Simulation summary

ThIr2Si2 (P4/nmm, no. 129), (001) biaxial strain, ε = +1.5% / r2SCAN (remark: without LO-TO splitting) / highest phonon wavenumber at q = 0 (without LO–TO splitting) 435 cm-1
nickel monophosphide (P6_3/mmc, no. 194) / PBE / computed band gap Eg 0.00 eV
SnNi2P2 (Cmcm) / PBE / heat of formation -0.15 eV atom⁻¹
Hf3SnO8 (Amm2, no. 38), uniaxial strain ∥ [001]: -1.5% / PBE / strain energy per atom 2.164 meV/atom / stress along the uniaxial loading direction (positive for tension) -3.776 GPa
hexagonal cadmium(II) telluride, (0001) biaxial strain, ε = +0.5% / SevenNet-0 (machine-learned potential) (remark: without LO-TO splitting) / highest phonon wavenumber at q = 0 (without LO–TO splitting) 128 cm-1; vs observed: unstrained CdTe (F-43m): highest zone-centre phonon 141 cm⁻¹ (Raman scattering)
SnC (P63mc), +1% biaxial strain in the (0001) plane / HSE06@PBE / computed smallest direct gap 1.490 eV
MgPb4SSe4 (I4mm), +0.8% biaxial strain in the (110) plane / PBE / harmonic mean of the directional hole effective masses 0.264 m_e / strain energy per atom 1.142 meV/atom / mean in-plane normal stress in the tension-positive convention 0.820 GPa
Ti2AgAl5 (P2) / PBE / heat of formation -0.15 eV atom⁻¹
BiIn2GaSe6 (R3, no. 146) / PBEsol / electron effective mass m* 0.22 m_e
ruthenium monoarsenide (Pnma, no. 62), uniaxial strain ∥ [001]: -3% / r2SCAN / computed band gap Eg 0.00 eV
Ta4BC (I422, no. 97), [001]–[100] shear strain: +2.25% / PBEsol / electronic density of states near the Fermi level (within about 0.2 eV) 0.492 states/eV per atom / strain energy per atom 3.492 meV/atom / shear stress σs 3.754 GPa
2H-WSSe (P63mc), +2% biaxial strain in the (0001) plane, other dimensions held / HSE06@PBE / computed smallest direct gap 1.954 eV; vs observed: WSSe (alloy, P63/mmc): optical gap 1.77 eV (1 layer, micro-photoluminescence peak)
ordered GeS0.25Se0.5Te0.25 (Pm, no. 6), uniaxial strain ∥ [010]: +3% / rev-vdW-DF2 / electron effective mass m* 0.21 m_e
ordered In0.5Ga0.5S0.25Se0.75 (P3m1, no. 156), (0001) biaxial strain, ε = +4.5% / HSE06@PBE (remark: doubtful: the step to a band edge, which was taken from another method's bands, may not hold here) / computed band gap Eg 0.00 eV
ordered Cd0.5Zn0.5O (P3m1, no. 156), (0001) biaxial strain, ε = +0.75% / PBE / out-of-plane strain ε⊥ for the (0001) orientation -0.704 %
ordered Ge0.3Si0.7 (R3m, no. 160), (010) biaxial strain, ε = -0.8% / PBEsol / c 47.31 Å / density ρ 3.331 g/cm³ / mean nearest-neighbor separation 2.360 Å / shortest center-to-vertex distance in the Si coordination polyhedron 2.338 Å / longest Si bond length in the first coordination shell 2.397 Å / out-of-plane strain ε⊥ for the (010) orientation 0.428 %